Computed values

Formula	Symmetry	Case	experiment	Method	Remark	Result
orthorhombic ordered In0.2Ga0.8N	#44	-	-	r2SCAN	-	length of lattice vector a 3.240 angstrom; unit-cell edge length b 16.29 angstrom; c-axis lattice parameter 4.595 angstrom
monoclinic niobium molybdenum germanide Nb6Mo5Ge	#12	-	-	r2SCAN	-	length of lattice vector a 7.897 angstrom; unit-cell edge length b 13.64 angstrom; c-axis lattice parameter 4.540 angstrom
MgPbSnS3	P3m1	Ge substituting for Sn, 1 in 4	-	r2SCAN	-	length of lattice vector a 3.980 angstrom; c-axis lattice parameter 10.03 angstrom; ⟨d⟩ from the doped site to its 6 NNs 2.883 angstrom; ΔV_atom/V_atom -0.406 %
trigonal ordered Cd0.5Hg0.5Te	#156	point defect Li_{Hg} (site 2 of 2), 1/8 substitution	-	r2SCAN	-	length of lattice vector a 4.611 angstrom; c-axis lattice parameter 15.17 angstrom; ⟨d⟩ from the doped site to its 4 NNs 2.742 angstrom; ΔV_atom/V_atom -1.318 %
trigonal strontium tin oxide Sr9Sn3O2	#164	point defect Ca_{Sr} (14-fold site), 3.7% Ca-doped	-	HSE06	-	length of lattice vector a 7.379 angstrom; c-axis lattice parameter 9.047 angstrom; ⟨d⟩ from the doped site to its 2 NNs 2.458 angstrom; ΔV_atom/V_atom -0.572 %
V8O	P42/mnm	-	-	r2SCAN	-	length of lattice vector a 8.686 angstrom; c-axis lattice parameter 2.957 angstrom; D_calc 6.306 g/cm³; average nearest-neighbour interatomic distance 2.199 angstrom; average distance d_avg from O to the 6 nearest atoms 2.023 angstrom
rhombohedral strontium bismuth sulfide SrBi2S4	#166	point defect Sn_{Bi}, 1/8 substitution	-	r²SCAN+D3(BJ)	-	length of lattice vector a 4.079 angstrom; c-axis lattice parameter 38.29 angstrom; ⟨d⟩ from the doped site to its 6 NNs 2.829 angstrom; ΔV_atom/V_atom -0.738 %
hexagonal V-Co compound VCo7	#187	-	-	r2SCAN	doubtful	length of lattice vector a 4.994 angstrom; c-axis lattice parameter 4.017 angstrom
trigonal MgZn3S3Se	#156	-	-	HSE06	-	length of lattice vector a 3.925 angstrom; c-axis lattice parameter 12.84 angstrom; D_calc 3.835 g/cm³; average nearest-neighbour interatomic distance 2.379 angstrom; minimum distance between any two atoms 2.351 angstrom
orthorhombic Ag-Cu-Al compound AgCu3Al12	#69	point defect Fe_{Cu} (next to 4 Ag and 8 Al), 1/6 substitution	-	r2SCAN	-	length of lattice vector a 5.566 angstrom; unit-cell edge length b 5.565 angstrom; c-axis lattice parameter 30.70 angstrom; ⟨d⟩ from the doped site to its 12 NNs 2.686 angstrom; ΔV_atom/V_atom -1.030 %
orthorhombic gallium aluminum phosphide Ga6AlP7	#44	point defect Si_{P} (site 4 of 4), 1/14 substitution	-	r2SCAN	-	length of lattice vector a 3.854 angstrom; unit-cell edge length b 27.17 angstrom; c-axis lattice parameter 5.470 angstrom; ⟨d⟩ from the doped site to its 4 NNs 2.405 angstrom; ΔV_atom/V_atom 0.767 %
hexagonal titanium tungsten molybdenum telluride Ti2WMoTe8	#187	point defect Nb_{W}, 1/4 substitution	-	rVV10	-	length of lattice vector a 3.706 angstrom; c-axis lattice parameter 27.79 angstrom; ⟨d⟩ from the doped site to its 6 NNs 2.826 angstrom; ΔV_atom/V_atom 0.291 %
trigonal Zr2Pt2Se7Te	#156	point defect Ta_{Zr} (site 1 of 2), 1/6 substitution	-	r²SCAN+D3(BJ)	-	length of lattice vector a 3.761 angstrom; c-axis lattice parameter 23.33 angstrom; ⟨d⟩ from the doped site to its 6 NNs 2.617 angstrom; ΔV_atom/V_atom -0.441 %
monoclinic Ca4LaB3O10	#8	point defect S_{O} (site 2 of 6), 10% S-doped	-	HSE06	-	length of lattice vector a 8.581 angstrom; unit-cell edge length b 15.83 angstrom; c-axis lattice parameter 3.710 angstrom; avg. dopant–NN distance 1.869 angstrom; ΔV_atom/V_atom 6.454 %
orthorhombic Fe-Pt-Pd-Ni compound FePtPd2Ni4	#47	point defect Ga_{Ni} (next to 4 Ni, 4 Pd and 4 Pt), 1/16 substitution	-	PBEsol	-	length of lattice vector a 3.565 angstrom; unit-cell edge length b 3.735 angstrom; c-axis lattice parameter 7.429 angstrom; ⟨d⟩ from the doped site to its 12 NNs 2.658 angstrom; ΔV_atom/V_atom 0.854 %
hexagonal zirconium iron germanide ZrFe6Ge6	#191	-	a = 5.041, c = 8.027 Å (2 K, powder neutron diffraction)	PBEsol	not the ground state	length of lattice vector a 4.960 angstrom; c-axis lattice parameter 7.935 angstrom